Computed values

Calculations on Y3CuSe6 (space group P-1, #2) (+2% uniaxial strain along [001]) with DFT-LDA yield a density of states N(E) averaged over approximately EF ± 0.2 eV of 0.250 states/eV per atom, an E_strained − E_unstrained of 1.675 meV/atom and a tension-positive uniaxial stress of 0.993 GPa. With DFT-LDA, we obtain for Zr4BN3 (space group Pm-3m) (at 4 GPa) a density of states N(E) averaged over approximately EF ± 0.2 eV of 0.318 states/eV per atom. With revTPSS, we obtain for Cu5AgP (space group P4/mmm, #123) a density of states N(E) averaged over approximately EF ± 0.2 eV of 0.321 states/eV per atom. Calculations on CoCuAl (space group I4mm, #107) with AM05+SOC yield a density of states N(E) averaged over approximately EF ± 0.2 eV of 0.514 states/eV per atom. Calculations on Ag2Au2Sn (space group P3m1, #156) (on the lattice of In2Au2Sn) with DFT (PBEsol) (remark: doubtful) yield a density of states N(E) averaged over approximately EF ± 0.2 eV of 0.365 states/eV per atom. With HISS, we obtain for MnPd2In (space group Fm-3m) (+3% biaxial strain in the (001) plane, other dimensions held) a density of states N(E) averaged over approximately EF ± 0.2 eV of 0.315 states/eV per atom, a spin polarisation near the Fermi level of -12.92 % and a highest spin moment of any atom of 4.620 μ_B. When unstrained MnPd2In (Fm-3m) is measured, the ordered moment is 4.3 μB (powder, for Mn, neutron diffraction). Calculations on Mo2CrNbN4 (space group P-3m1, #164) with HSE06 hybrid DFT yield a density of states N(E) averaged over approximately EF ± 0.2 eV of 0.275 states/eV per atom, an isotropic shear modulus μ (Hill approximation) of 238.6 GPa, an E_VRH of 580.8 GPa, a C11 of 636.1 GPa, a C12 of 210.9 GPa and a C13 of 152.4 GPa. With r2SCAN+rVV10, we obtain for ZrSnSe2Te2 (space group P-3m1, #164) (+3% biaxial strain in the (0001) plane) a density of states N(E) averaged over approximately EF ± 0.2 eV of 0.191 states/eV per atom. Calculations on MoNi3 (space group P63/mmc, #194) with DFT (PBEsol) yield a density of states N(E) averaged over approximately EF ± 0.2 eV of 1.036 states/eV per atom. With MS0, we obtain for CoPd7Si2 (space group I4/mmm) (remark: doubtful) a density of states N(E) averaged over approximately EF ± 0.2 eV of 0.310 states/eV per atom and a spin polarisation near the Fermi level of -9.94 %. With HSE06 hybrid DFT, we obtain for NbCo3Si5 (space group I-4m2, #119) a density of states N(E) averaged over approximately EF ± 0.2 eV of 0.237 states/eV per atom. With rVV10, we obtain for Hf2TiRu (space group P4/mmm) (+0.75% biaxial strain in the (001) plane) a density of states N(E) averaged over approximately EF ± 0.2 eV of 1.346 states/eV per atom and an average Fermi velocity of 2.827 10⁵ m/s.